Computed values

Calculations on orthorhombic In2Rh3Ti [Cmmm] with MACE-MPA-0 (machine-learned potential) yield a volume of 16.5 Å³ per atom. Calculations on monoclinic Al3CuNiPdZr2Hf [Pm] with rVV10 yield a density of states within about 0.4 eV of the Fermi level of 0.632 states/eV per atom. With HSE06+D3(BJ), we obtain for monoclinic Sn3ZrTeS7 [Pm] a calculated band gap of 0.00 eV. With r2SCAN, we obtain for a tetragonal AlAgMg6(100) slab [I4/mmm] (thickness t = 4.5 Å) (remark: doubtful) a density of states within about 0.2 eV of the Fermi level of 0.498 states/eV per atom. With r2SCAN, we obtain for a monoclinic Bi2In3La(001) slab [C2/c] (thickness t = 18.4 Å) a surface energy of 0.30 J/m². With PBEsol, we obtain for a neutral As vacancy in Ga3AsSb2 [Pmm2] (24-atom cell, from the pure elements) (remark: doubtful: a label or description may not fit the structure that was computed) a formation energy of 2.62 eV. With r2SCAN, we obtain for a tetragonal NiMnSrAs2(100) slab [I-4m2] (thickness t = 4.0 Å) an ionization energy of 4.55 eV. Calculations on La2Mn2Rh3B4 [Fmmm] with MACE-MPA-0 (machine-learned potential) yield a volume of 14.3 Å³ per atom. Calculations on a Mo-for-Zn substitution in ZnTe (on 1 of 16 sublattice sites) with r2SCAN yield a calculated widest gap near the Fermi level of 1.019 eV and a calculated gap between filled and empty levels of 0.831 eV. Measurements on undoped ZnTe (zinc blende, F-43m) find a band gap of 2.25 eV. With AM05, we obtain for Mg3La3Cu3As5P [P31m] an electron effective mass of 0.47 electron masses. With LDA, we obtain for a tetragonal Co4Rh(101) slab [I4/mmm] (thickness t = 10.1 Å) a magnetic moment of 1.39 μB per atom. With vdW-DF3-opt1, we obtain for a Sn-for-Si substitution in stannite ZnCu2SiTe4 (on 1 of 4 sublattice sites) (remark: doubtful: it includes the strain energy of another functional's geometry) a substitution energy of -0.22 eV. Calculations on an I-for-Te substitution (site 4 of 5) in monoclinic HfSeTe [Cm] (on 1 of 10 sublattice sites) with rev-vdW-DF2 (remark: doubtful: it includes the strain energy of another functional's geometry) yield a substitution energy of -0.53 eV. With PBEsol, we obtain for trigonal Cu2LaP2 [P-3m1] a formation energy of -0.73 eV per atom. With r2SCAN, we obtain for Pt2SeSO8 [Amm2] a volume of 11.9 Å³ per atom. Calculations on cubic InAu2Gd [Fm-3m] with SevenNet-l3i5 (machine-learned potential) yield a volume of 22.0 Å³ per atom. Experimentally, it has a volume of 20.89 Å³/atom (diffraction).